[PBE] NbS8Sn3, atomically thin sheet, ε_biax = +0.5% in plane: near-Fermi-level density of states (DOS, window half-width ≈ 0.2 eV) = 0.364 states/eV per atom, energy difference ΔE with respect to the unstrained lattice = 0.434 meV atom⁻¹, mean in-plane 2D stress (positive = tensile) = 0.410 N/m
[HSE06@PBE] C5Ge2Si3 (P3m1, No. 156), (0001) in-plane biaxial strain of +3%: calculated smallest direct gap = 4.101 eV
[mBJ] CdMgO6Sn2 (R3, No. 146): effective mass of electrons = 0.35 m0
[WC] HfO4W (Cmmm, No. 65), (001) in-plane biaxial strain of -1.2%: near-Fermi-level density of states (DOS, window half-width ≈ 0.2 eV) = 0.761 states/eV per atom
[HSE06@PBE] low quartz (O2Si), (0001) in-plane biaxial strain of -0.5%: calculated smallest direct gap = 7.856 eV [measured: unstrained O2Si (P42/mnm): optical gap 8.75 eV (single crystal, 290 K, optical absorption threshold)]
[PBE+D4] In3Na5O4 (I4/mmm, No. 139): V/N = 17 A^3/atom
[rev-vdW-DF2] MoSeTe (P-6m2, No. 187), (0001) in-plane biaxial strain of -1%: a-axis lattice constant = 3.382 Å, c-axis lattice parameter = 13.61 Å, density ρ = 7.456 g/cc, mean distance to the closest neighbouring atom = 2.632 Å, minimum first-shell coordination distance d_min of Mo = 2.557 Å, first-shell Mo bond distance (max.) = 2.707 Å
[WC] AlCoMnTa (F-43m, No. 216): V/N = 13 A^3/atom
[r2SCAN] W2NbCrN4 (P3m1), -2% biaxial strain in the (0001) plane: near-Fermi-level density of states (DOS, window half-width ≈ 0.4 eV) = 0.434 states/eV per atom, average in-plane stress (tensile positive) = -16.42 GPa
[HSE06@PBE] Ge2SSe (Amm2): calculated smallest direct gap = 1.319 eV [measured: Ge2SSe (alloy, Pnma): smallest direct gap 1.38 eV (polarised absorption and photoreflectance)]
[HSE06@PBE] InGaSe2, sheet, +1.2% biaxial strain in its plane (remark: doubtful): electron affinity (EA) = 4.2 eV
[SevenNet-l3i5 (machine-learned potential)] perovskite KO3Ta, (001) in-plane biaxial strain of -1%: lowest zone-centre optic mode frequency (negative when imaginary) = -115.2 1/cm
[MACE-MPA-0 (machine-learned potential)] Hg6S5Se (P3m1): single-crystal elastic constant C44 = 12.19 GPa
[PET-OMAD-S (machine-learned potential)] C4GeSi5 (Cm, No. 8): VRH shear modulus G = 129.2 GPa, VRH Young's modulus = 310.4 GPa
[PBEsol] Ir2PdPtSi4 (Pm, No. 6): near-Fermi-level density of states (DOS, window half-width ≈ 0.2 eV) = 0.154 states/eV per atom
[rev-vdW-DF2] MoTe4W (P-3m1, No. 164): V/N = 25 A^3/atom